First-principles data

OFR2 predicts that chalcopyrite CuSe2Tl has an E_f of -0.26 eV per atom. Experiment gives it a formation enthalpy of -97.22 kJ/mol (298 K, EMF with liquid electrolyte).
optB86b-vdW predicts that delafossite CuLaO2 in R-3m has an E_f of -2.43 eV per atom.
SCAN predicts that hexagonal CaOSZn in P63mc has an E_f of -2.09 eV per atom.
r2SCAN meta-GGA gives pyrite-type OsS2 in Pa-3 an E_f of -0.50 eV per atom. When it is measured, the formation enthalpy is -35 kcal/mol (298 K).
RPBE gives γ'-CMo an E_f of 0.12 eV per atom. When CMo (phase not stated) is measured, the formation enthalpy is -0.0434 eV/atom (298 K).
MS2 gives 1T-Se2Ti in P-3m1 an E_f of -1.19 eV per atom.
PBE0 predicts that marcasite P2Ru has an E_f of -0.85 eV per atom.
vdW-DF3-opt2 gives cubic As2Si an E_f of 0.03 eV per atom. As measured, As2Si (Pbam) has a formation enthalpy of -11.1 kJ/mol (298 K, direct synthesis drop calorimetry).
r2SCAN+D4 predicts that DyAs in Fm-3m has an E_f of -1.82 eV per atom. When it is measured, the formation enthalpy is -78.1 kcal/mol (NaCl structure).
DFT (PBE) gives B2 LuIr in Pm-3m an E_f of -0.88 eV per atom. As measured, it has a formation enthalpy of -171 kJ/mol, or -0.886 eV/atom (298 K, high temperature calorimetry).
rev-vdW-DF2 gives hexagonal BBi3O9Te in P63 an E_f of -1.56 eV per atom.
DFT-LDA predicts that orthorhombic CsLu7Se11 in Cmce has an E_f of -1.81 eV per atom.
DFT (PBE) gives Na2In2GeSe6 in Cc an E_f of -0.70 eV per atom.
AM05 gives orthorhombic BrIn in Cmcm an E_f of -0.60 eV per atom. Measurements on it find a formation enthalpy of -175.3 kJ/mol (298.15 K).
HSE06 hybrid DFT predicts that monoclinic B3Cd4O10Y in Cm has an E_f of -2.11 eV per atom.
vdW-DF2 gives rock-salt AgBr an E_f of -0.46 eV per atom. In the lab, it shows a formation enthalpy of -100.4 kJ/mol (bromargyrite, 298 K).
HSEsol predicts that B20 MnSi in P213 has an E_f of -0.11 eV per atom. As measured, MnSi (P213) has a formation enthalpy of -14.48 kcal/mol (298 K).
PBE+D3 gives A15 Nb3Sn an E_f of -0.20 eV per atom. In experiments on NbSn0.3333 (alloy, Pm-3n), the formation enthalpy is -21.59 kJ/mol (298 K, Knudsen effusion mass spectrometry at high temperature).
rVV10 predicts that cubic KNbO3 in Pm-3m has an E_f of -2.76 eV per atom. Experiment gives KNbO3 (orthorhombic perovskite, Amm2) a formation enthalpy of -1336 kJ/mol (powder, 298 K, oxide melt solution calorimetry with thermochemical cycle).
r2SCAN+D3 gives monoclinic CuNb3O8 in P21/c an E_f of -2.57 eV per atom.
BEEF-vdW predicts that hexagonal Al3CeNi2 in P6/mmm has an E_f of -0.61 eV per atom.
r2SCAN+D4 predicts that tetragonal CuLaOTe in P4/nmm has an E_f of -2.10 eV per atom.
r2SCAN meta-GGA predicts that monoclinic Cu2S3Sn has an E_f of -0.42 eV per atom. As measured, Cu2S3Sn (Cc) has a formation enthalpy of -263.8 kJ/mol (powder, measured enthalpy of 2CuS + SnS reaction).
HSE06 hybrid DFT predicts that rhombohedral MnPSe3 in R-3 has an E_f of -0.57 eV per atom.